Computed values

At the PET-OMat-S (machine-learned potential) level, the cesium cadmium lead bromide Cs2CdPbBr6 in Fm-3m, No. 225 (+2% biaxial strain in the (001) plane) shows a volume of 40.2 Å³ per atom.
At the PBE level, ScRuGa2 intermetallic in Fm-3m, No. 225 shows a volume of 15.7 Å³ per atom.
At the PBEsol level, the indium gallium aluminum antimonide InGaAlSb3 in Cm, No. 8 shows a volume of 30.6 Å³ per atom.
According to r2SCAN, GeSnSSe in R3m, No. 160 has a volume of 24.5 Å³ per atom.
According to MACE-MPA-0 (machine-learned potential), Ti2GeO6 in C2, No. 5 has a volume of 18.2 Å³ per atom.
At the PBEsol level, Hg2SeTe in R3m, No. 160 shows a volume of 31.8 Å³ per atom.
According to GFN1-xTB (tight binding), spinel ZnGa2O4 (+3% uniaxial strain along [111]) has a volume of 11.9 Å³ per atom.
According to PBEsol, the hafnium titanium vanadium silicide HfTi2VSi8 in Pm, No. 6 has a volume of 14.2 Å³ per atom.
According to PBEsol, Tl2TeCl6 in Fm-3m, No. 225 has a volume of 28.0 Å³ per atom. Experimentally, Tl2TeCl6 (Fm-3m) has a volume of 28.68 Å³/atom (diffraction).
According to PBE, the tantalum niobium phosphide TaNbP2 in C2, No. 5 (+0.5% biaxial strain in the (010) plane) has a volume of 16.0 Å³ per atom.
At the PBE level, Nb2CN in P4/nmm, No. 129 (+1.5% uniaxial strain along [001]) shows a volume of 11.2 Å³ per atom.
According to r2SCAN, LuSbO3 in R-3, No. 148 has a volume of 15.2 Å³ per atom.